At the r²SCAN+rVV10 level, tetragonal BiOCl (P4/nmm) shows a calculated band gap of 2.98 eV. In the lab, it shows an optical gap of 3.36 eV (at an unstated temperature, by diffuse reflectance, on a powder of 21 nm crystallites).

According to revPBE, La5Ge3 (P63/mcm) has a volume of 31.3 Å³ per atom.

According to HSE06, BiO12P3Pb3 (Cc) has a calculated band gap of 5.07 eV.

According to r2SCAN, cubic ceria has a lattice constant a of 5.441 Å. In the lab, it shows a = 5.41 Å (fluorite, X-ray diffraction).

According to RPBE, monoclinic CuMnO2 has a volume of 12.4 Å³ per atom. In experiments on it, the volume is 11.38 Å³/atom (diffraction).

According to evGW0, CsB3O5 (P212121) (on the r2SCAN structure) has a calculated band gap of 9.20 eV. As measured, CsB3O5 (P212121) has an optical gap of 7.42 eV (absorption edge).

According to rev-vdW-DF2, spinel-type potassium tetracyanomercurate has a bulk modulus of 17 GPa.

According to AM05, zinc-blende BP (F-43m) (remark: without LO-TO splitting) has a top optical phonon of 814 cm⁻¹. In experiments on BP (F-43m), the highest zone-centre phonon is 794 cm⁻¹ (zinc blende, 300 K, Raman scattering).

At the optB86b-vdW level, YbTe (Fm-3m) shows a lattice constant a of 6.221 Å. In the lab, it shows a = 6.34 Å (NaCl type).

At the MS2 level, triiron aluminide (Fe3Al) (Fm-3m) shows a bulk modulus of 179 GPa. In the lab, it shows a bulk modulus of 147 GPa (sound velocities).

According to PBEsol, Cu2MnIn (Fm-3m) has a lattice constant a of 6.092 Å. When it is measured, a = 6.206 Å (L21, 298 K).

At the mTASK level, orthorhombic antimony selenide (Pnma) (structure from r2SCAN with the rVV10 vdW correction) shows a calculated band gap of 1.63 eV. In the lab, it shows a band gap of 1.2 eV (orthorhombic).

At the r²SCAN0 level, garnet-type Al2Co3O12Si3 shows a calculated band gap of 6.75 eV.

At the r²SCAN0 level, strontium tetraborate (SrB4O7) (Pmn21) shows a lattice constant a of 10.664 Å, a lattice constant b of 4.403 Å and a lattice constant c of 4.211 Å. As measured, it has a = 10.711, b = 4.427, c = 4.235 Å (diffraction, on the paper's own axes).

At the r²SCAN with its own U and V level, magnetoplumbite (lead hexaferrite) (geometry optimized at the r²SCAN+U level) shows a spin moment of Fe of 4.02 μB.

At the PBEsol level, skutterudite cobalt triarsenide shows a lattice constant a of 8.152 Å. Measurements on CoAs3 (Im-3) find a = 8.18 Å (cubic).

At the HSEsol level, LiCa3OsO6 (R-3c) shows a Debye temperature of 510 K.

At the LDA level, NiPS3 (C2/m) shows a spin moment of Ni of 0.78 μB. As measured, NiPS3 (C2/m) has an ordered moment of 1.05 μB (monoclinic layered honeycomb, for Ni, quoted from earlier experiment).

According to HSE06+D3, Ni2Mo3O8 (P63mc) (remark: D3 may have made this false) has a calculated least direct gap of 2.84 eV.

At the HSE06, corrected for spin-orbit coupling level, barium zinc tungstate (Ba2ZnWO6) (Fm-3m) shows a calculated least direct gap of 4.62 eV.

At the vdW-DF-cx level, marcasite ruthenium diphosphide shows a lattice constant a of 5.120 Å, a lattice constant b of 5.889 Å and a lattice constant c of 2.873 Å. Experimentally, it has a = 5.117, b = 5.891, c = 2.871 Å (diffraction, on the paper's own axes).

At the RPBE level, euclase (AlBeHO5Si) shows a lattice constant a of 4.724 Å, a lattice constant b of 14.631 Å, a lattice constant c of 4.867 Å and a cell angle β of 100.50 degrees. In the lab, it shows c = 4.633 Å (euclase, monoclinic, single crystal, 300 K, P21/a setting, single-crystal XRD, on the paper's own axes).

According to r2SCAN, orthorhombic strontium plumbate has a lattice constant a of 6.019 Å, a lattice constant b of 8.361 Å and a lattice constant c of 5.879 Å. In experiments on it, a = 5.955 Å (298 K, powder XRD, on the paper's own axes).

At the RPBE level, NaCl-type lanthanum monotelluride shows an elastic constant C33 of 124 GPa, an elastic constant C44 of 8.4 GPa and an elastic constant C66 of 8.4 GPa.

According to r²SCAN+D4, RbCoF3 (Pm-3m) has a lattice constant a of 4.103 Å. As measured, RbCoF3 (Pm-3m) has a = 4.141 Å (cubic perovskite, 298 K).

According to optB86b-vdW, wurtzite InN (P63mc) has an elastic constant C33 of 213 GPa, an elastic constant C44 of 45.9 GPa and an elastic constant C66 of 52.3 GPa. Measurements on InN (P63mc) find a C33 of 265 GPa (film, grazing-incidence inelastic x-ray scattering), a C44 of 55 GPa (film, grazing-incidence inelastic x-ray scattering) and a C66 of 58 GPa (film, grazing-incidence inelastic x-ray scattering).

At the PBE0 level, Ag4V2O7 (Pbca) (remark: it relaxed far from the starting structure) shows an energy of formation of -1.39 eV per atom.

At the RPBE level, rock-salt NaCl (Fm-3m) shows an energy of formation of -1.79 eV per atom. Experimentally, NaCl (Fm-3m) has a formation enthalpy of -411.15 kJ/mol (298.15 K).

At the r²SCANh level, tetragonal TlS (I4/mcm) shows an energy of formation of -0.34 eV per atom. In the lab, it shows a formation enthalpy of -52.72 kJ/mol (298 K).

According to RPBE, CoP2 (P21/c) has a calculated band gap of 0.47 eV. In experiments on it, the band gap is 0.34 eV (powder, temperature dependence of resistivity).

At the SCAN level, TiAl3-type Pt3V (remark: in its own antiferromagnetic order) shows a net moment of 0.00 μB per atom. When it is measured, the saturation moment per atom is 0.025 μB (4.2 K, high-field magnetization to 150 kOe).

At the optB86b-vdW level, half-Heusler BiLuPt (F-43m) shows an energy of formation of -0.96 eV per atom.